rhombohedral BiTlSeTe in R3m, (112̄0)-oriented surface, 4.4 Å film
functional: DFT-r2SCAN
ionization energy: 4.92 eV

trigonal PtS₂ in P3̄m1, Cl(S), under -0.8% of biaxial strain in the (0001) plane, 1 in 18
functional: DFT (LDA)
remark: doubtful
total magnetic moment per cell: 0.001 μB
max. atomic spin moment m_s: 0.000 μB

hexagonal ordered ZnS₀.₅Se₀.₅ in P6₃mc, (101̄0)-oriented surface, 3.4 Å film
functional: DFT-PBEsol
CBM depth below vacuum: 3.58 eV

Ba3SrZr2O8 in Amm2
functional: DFT-r2SCAN
enthalpy of formation: -3.43 eV atom⁻¹

WMo2ReS8 in Pmm2, Fe substituting for Mo (site 2 of 2), 1 in 4
functional: PBE+D3(BJ)
density of states within about 0.4 eV of the Fermi energy: 0.391 states/eV per atom
electron spin polarization in an energy window around E_F: 29.62 %
total magnetic moment per cell: 2.336 μB
max. atomic spin moment m_s: 1.942 μB

trigonal PbSi₅C₆ in P3m1, V(C)⁰ (site 1 of 6), 36-atom cell
functional: DFT-r2SCAN
remark: doubtful: the moment doesn't fit the electron count, so bands are partly filled on this k-mesh
total magnetic moment per cell: 0.915 μB
max. atomic spin moment m_s: 0.182 μB

Sc2S2Se in I-4m2, (100) surface, 5.7 Å film
functional: HSE06+D3(BJ)
remark: doubtful: the run may have ended in a false, metastable or unconverged electronic or spin state
CBM depth below vacuum: 5.21 eV

orthorhombic AlCuNi₂ in Pmm2
functional: EAM (force field)
remark: doubtful: it relaxed to a cell whose proportions differ from the given one's by over 8%
modulus of rigidity (Hill average): 32.02 GPa
modulus of elasticity (Hill average): 83.84 GPa
Poisson's ratio (Voigt–Reuss–Hill average): 0.309
longitudinal acoustic velocity (polycrystalline average): 4.125 km s⁻¹
v_t (polycrystal): 2.168 km s⁻¹
Debye temperature derived from elastic moduli: 309.6 K

orthorhombic ordered MgS₀.₅Se₀.₂₅Te₀.₂₅ in Cmmm, V(S)⁰, 32-atom cell
functional: DFT-PBE
theoretical widest gap in the density of states around E_F: 0.678 eV
theoretical ε(lowest unoccupied) − ε(highest occupied): 0.000 eV

monoclinic ordered Na₀.₅Li₀.₅O₂ in P2/m
functional: MACE-MPA-0 (machine-learned potential)
remark: without LO-TO splitting
highest phonon wavenumber at q = 0 (without LO–TO splitting): 1107 1/cm

monoclinic Al₃SbP₂ in Cc, V(Sb)⁰, 36-atom cell, from the pure elements
functional: PET-OMat-S (machine-learned potential)
E_form: 2.96 eV

hexagonal In₃Cd in P6₃/mmc, (0001)-oriented surface, 10.8 Å film
functional: DFT-PBE
remark: doubtful
electronic DOS g(E_F): 0.449 states/eV per atom

HfZrSe2Te2 in P2/m
functional: LDA+SOC
theoretical VBM–CBM gap: 0.00 eV

monoclinic Mo₂AlW₃N₆ in Cm
functional: PET-OMat-S (machine-learned potential)
modulus of rigidity (Hill average): 200.7 GPa
modulus of elasticity (Hill average): 500.5 GPa
highest Γ-point phonon frequency of the simulation cell: 675.4 1/cm

SrPbNb2O6 in Fm-3m
functional: DFT-r2SCAN
enthalpy of formation: -2.63 eV atom⁻¹

Ga₄Al₂Se₃S₃, 2D sheet
functional: HSEsol
remark: doubtful
CBM depth below vacuum: 3.64 eV

tetragonal Au₃Pd in I4/mmm, (100)-oriented surface, 6.1 Å film
functional: LDA (VWN)
theoretical VBM–CBM gap: 0.00 eV

monoclinic Ge₄CoSi₁₁ in Cm, middle pair
functional: HSE03
theoretical widest gap in the density of states around E_F: 0.436 eV
theoretical ε(lowest unoccupied) − ε(highest occupied): 0.436 eV

trigonal ordered W₀.₂₅Mo₀.₇₅Se₀.₅Te₁.₅ in P3m1, Sb(Te) (site 4 of 6), 1 in 18
functional: PET-MAD-S 1.6 (machine-learned potential)
remark: doubtful: it includes the strain energy of another functional's geometry
ΔE_sub: 0.78 eV

cubic BiCoZr in F4̄3m
functional: SevenNet-0 (machine-learned potential)
enthalpy of formation: -0.40 eV atom⁻¹

rhombohedral ordered GaSe₀.₅S₀.₅ in R3m, 2D sheet, 2 layers
functional: PBE+D3(BJ)
remark: doubtful
ionization energy: 5.44 eV

TiMo in Cmmm, (010) surface, 7.0 Å film
functional: DFT-PBE
workfunction: 4.67 eV

monoclinic In₃PAsSb in Pm
functional: DFT-PBE
lattice parameter along the a axis: 7.672 Å
lattice constant b: 4.425 Å
unit cell dimension c: 10.86 Å

polar orthorhombic ZrO₂, (010)-oriented surface, 15.2 Å film
functional: DFT-r2SCAN
theoretical VBM–CBM gap: 3.89 eV
lab value: bulk ZrO2 (phase not stated): band gap = 5.6 eV

In2SeS in P-6m2, Cl substituting for Se, 1 in 8
functional: PBE+D3(BJ)
lattice parameter along the a axis: 3.944 Å
unit cell dimension c: 16.49 Å
average bond length at the dopant site (3 nearest neighbors): 2.737 Å
per-atom volume change ΔV/V_0: -0.058 %

hexagonal Laves phase Cr₂Ta
functional: PET-OMAD-S (machine-learned potential)
cell volume per atom: 13.4 Å3/atom
lab value: volume = 14.11 Å³/atom (diffraction)

rhombohedral SnSb₂Te₄ in R3̄m
functional: TPSS
remark: doubtful: it includes the strain energy of another functional's geometry
enthalpy of formation: -0.18 eV atom⁻¹
lab value: formation enthalpy = -140.4 kJ/mol, or -0.2079 eV/atom (298 K, EMF)

SiGe3S4Se4 in P1, neutral Ge vacancy (site 1 of 3), 36-atom cell, from the pure elements
functional: PET-OMat-S (machine-learned potential)
E_form: 2.74 eV

tetragonal FeMoCsP₂ in I4̄m2, (100)-oriented surface, 7.9 Å film
functional: DFT-PBE
workfunction: 3.48 eV

trigonal Pb₃SeTe₂ in P3̄m1
functional: DFT-PBE
enthalpy of formation: -0.46 eV atom⁻¹

Ge3SnSi2N8 in R-3m
functional: PET-OMAD-S (machine-learned potential)
v_t (polycrystal): 5.379 km s⁻¹
Debye temperature derived from elastic moduli: 823.6 K

Sn₂GeSSe₅, 2D sheet
functional: revPBE+D3(BJ)
remark: doubtful
ionization energy: 5.83 eV